First-principles data

We ran HISS on a two-dimensional structure of HfS₂ and found that its calculated widest gap near the Fermi level is 2.609 eV and its calculated gap between filled and empty levels is 2.609 eV. When the Zn_Cu defect in CuF₃ (P6₃22) (site fraction 1/6) is calculated with r2SCAN+D4, the calculated widest gap near the Fermi level is 1.056 eV and the calculated gap between filled and empty levels is 0.000 eV. When the Lu_La defect in CsLaSTe (R3m) (site fraction 1/13) is calculated with r²SCAN, the calculated widest gap near the Fermi level is 1.944 eV and the calculated gap between filled and empty levels is 1.944 eV. We ran HSE06 on Ag substituting for V in Zn3V2O8 (Cmce) (1 in 4) and found that its calculated widest gap near the Fermi level is 2.025 eV, its calculated gap between filled and empty levels is 1.173 eV, its net spin moment of the cell is 4 μB and its largest spin moment on one atom is 1.068 μB. In the lab, undoped Zn3V2O8 (Cmce) shows a band gap of 2.96 eV (powder, UV-vis absorption edge with integrating sphere). When the Se_Te defect in CuZn₂GaTe₄ (I4̄2m) (site fraction 1/20) is calculated with r2SCAN+D4, the calculated widest gap near the Fermi level is 1.166 eV and the calculated gap between filled and empty levels is 1.166 eV. When Cd3ZnSe4 (Amm2) is calculated with PBEsol, the calculated widest gap near the Fermi level is 0.534 eV and the calculated gap between filled and empty levels is 0.534 eV. We ran HSE06 on arsenopyrite-type IrN₂ and found that its calculated widest gap near the Fermi level is 1.112 eV and its calculated gap between filled and empty levels is 1.112 eV. When the La_Lu[0] defect in LaLuO₃ (R3̄) (simulation box of 30 atoms) is calculated with PBE0-1/3, the calculated widest gap near the Fermi level is 6.895 eV and the calculated gap between filled and empty levels is 6.895 eV. Experimentally, undoped LaLuO3 (perovskite, Pnma) has an optical gap of 5.6 eV.